Simulation summary

| formula | space group | case | theory | result | measured |
|---|---|---|---|---|---|
| SiSSe | Ima2 | - | PBEsol+D3 | formation energy per atom -0.57 eV atom⁻¹ | - |
| C4H8N10O8 | P-1 | - | r2SCAN+D3(BJ) | atomic volume 9.5 Å³/atom | volume 9.79 Å³/atom (296 K, diffraction) |
| Cs2MoBr5I | I4mm | biaxially strained by -0.75% in the (001) plane | MACE-MPA-0 (machine-learned potential) | strain energy 0.224 meV per atom; mean biaxial stress (tension positive) -0.128 GPa | - |
| Pt5Cu | Amm2 | - | SevenNet-l3i5 (machine-learned potential) | atomic volume 15.2 Å³/atom | - |
| LiNGeO | R-3 | - | vdW-DF3-opt2 | me* 0.82 mₑ | - |
| ScPd6Si2 | P-62m | - | r2SCAN meta-GGA | C33 161.9 GPa; C44 62.32 GPa; Voigt-Reuss-Hill Poisson ratio ν_VRH 0.394; longitudinal wave velocity of the polycrystalline aggregate 4.763 km s⁻¹; polycrystalline transverse sound velocity 1.991 km s⁻¹; θD from the mean sound velocity 272.6 K | - |
| Ti4CoPt | P4/mmm | - | MS0 | formation energy per atom -0.60 eV atom⁻¹ | - |
| CoFe3Ni4 | P4/mmm | - | PET-OMat-S (machine-learned potential) | C44 122.6 GPa; Voigt-Reuss-Hill Poisson ratio ν_VRH 0.288; longitudinal wave velocity of the polycrystalline aggregate 5.799 km s⁻¹; polycrystalline transverse sound velocity 3.162 km s⁻¹; θD from the mean sound velocity 470.7 K | - |
| GaAlSTeSe | P1 | - | rSCAN | atomic volume 26.7 Å³/atom | - |
| y-YPS | - | +2.25% shear, axes [001] and [010] | r2SCAN meta-GGA | me* 0.49 mₑ | - |
| HfZrGa2 | P2_1/c | - | r2SCAN meta-GGA | energy relative to the ordered I-4m2 structure 0.093 meV per atom | - |
| Mo2TiCrN4 | Imma | - | DFT (PBEsol) | theoretical Eg 0.00 eV | - |